Calculated properties

Calculations on Ti2Nb6O11 [C2/m] with r2SCAN+U yield a total magnetic moment per atom of 0.00 μ_B/atom. With DFT-r2SCAN, we obtain for rhombohedral TiC6 [R-3m] a density of 3.30 g cm⁻³, an energy above the convex hull of competing phases of 406 meV per atom, an E_coh of 7.07 eV/atom and an electronic density of states at the Fermi level N(E_F) of 0.15 per eV per atom. Calculations on the (102) surface of tetragonal SnIn2HgAs4 [I-42m] with r2SCAN+rVV10 yield a specific surface energy of 0.65 J/m^2. Calculations on rhombohedral Be7B2C3 [R3m] with DFT-r2SCAN yield an atomic volume of 6.7 Å3/atom. With r2SCAN+rVV10, we obtain for MgTiTe [P3] a ΔE_f of -0.54 eV/atom. With r2SCAN+U, we obtain for monoclinic In2MnCdCu2O6 [Pm] a theoretical minimum direct band gap of 0.52 eV. Calculations on monoclinic Ga2TeF4 [C2/c] with r2SCAN+rVV10 yield an atomic volume of 16.4 Å3/atom. Calculations on triclinic HgSiS2F6 [P-1] with HSEsol yield a ΔE_f of -2.06 eV/atom. Calculations on AgScMoO5 [Pna21] with DFT-r2SCAN yield an atomic volume of 16.1 Å3/atom. With DFT-r2SCAN, we obtain for monoclinic RhAlBaO4 [Pc] a ΔE_f of -2.33 eV/atom. Calculations on PtGaSi2 [R-3m] with DFT-r2SCAN yield a ΔE_f of -0.31 eV/atom. With r2SCAN+U, we obtain for LaMnAlO4 [P4/nmm] a density of 5.63 g cm⁻³. With r2SCAN+rVV10, we obtain for triclinic AgLaSb2O5 [P-1] an atomic volume of 19.1 Å3/atom. Calculations on orthorhombic BeB2C2 [Pnnm] with DFT-r2SCAN yield a density of 2.95 g cm⁻³, an energy above the convex hull of competing phases of 273 meV per atom and an E_coh of 6.17 eV/atom. With r2SCAN+rVV10, we obtain for Ga2TiS5 [C2/m] an atomic volume of 20.3 Å3/atom. Calculations on orthorhombic MoSc2N [Pmm2] with DFT-r2SCAN yield a theoretical bandgap of 0.00 eV. With DFT-r2SCAN, we obtain for monoclinic Sc2CaSrO5 [P21/m] an atomic volume of 13.0 Å3/atom. With r2SCAN+rVV10, we obtain for orthorhombic MoGaYO6 [Pna21] an atomic volume of 11.3 Å3/atom. With r2SCAN+rVV10, we obtain for triclinic ScAs3S6 [P1] an atomic volume of 24.8 Å3/atom. Calculations on tetragonal Fe2KOF5 [P4/mmm] with r2SCAN+U yield a density of 3.58 g cm⁻³ and an energy above the convex hull of competing phases of 61 meV per atom. Calculations on BiNb2O7 [P-1] with r2SCAN+rVV10 yield a ΔE_f of -2.40 eV/atom. With r2SCAN+rVV10, we obtain for monoclinic CuCo3TaAs4 [P21/m] a density of 9.56 g cm⁻³, an energy above the convex hull of competing phases of 59 meV per atom, an E_coh of 4.66 eV/atom and an electronic density of states at the Fermi level N(E_F) of 0.35 per eV per atom. Calculations on Au2VSb [I4/mcm] with r2SCAN+rVV10 yield a total magnetic moment per atom of 0.00 μ_B/atom. Calculations on monoclinic CaNF [C2/m] with DFT-r2SCAN yield a theoretical bandgap of 0.89 eV. Calculations on LiNb2B6 [P6/mmm] with DFT-r2SCAN yield a density of 5.32 g cm⁻³, an energy above the convex hull of competing phases of -22 meV per atom, an E_coh of 6.38 eV/atom and an electronic density of states at the Fermi level N(E_F) of 0.22 per eV per atom. Calculations on trigonal Ru3VSi2 [P-3m1] with DFT-r2SCAN yield an incompressibility of 274 GPa. Calculations on monoclinic CoY4Si2 [C2/m] with DFT-r2SCAN yield an atomic volume of 23.4 Å3/atom. With DFT-r2SCAN, we obtain for monoclinic PdMgF5 [Cm] an atomic volume of 14.1 Å3/atom. With DFT-r2SCAN, we obtain for YMoBO6 [P21] an atomic volume of 11.7 Å3/atom. When ZnO (P63mc) is measured, the volume is 11.90 Å³/atom (293 K, diffraction). Calculations on hexagonal ZnO [P6222] with DFT-r2SCAN yield an atomic volume of 10.6 Å3/atom. With r2SCAN+rVV10, we obtain for trigonal Sn3CrP4 [P-3] a ΔE_f of -0.12 eV/atom. Calculations on BaGe [Cmcm] (no spin) with DFT-r2SCAN yield a density of 5.27 g cm⁻³, an E_coh of 3.68 eV/atom and an electronic density of states at the Fermi level N(E_F) of 0.226 per eV per atom.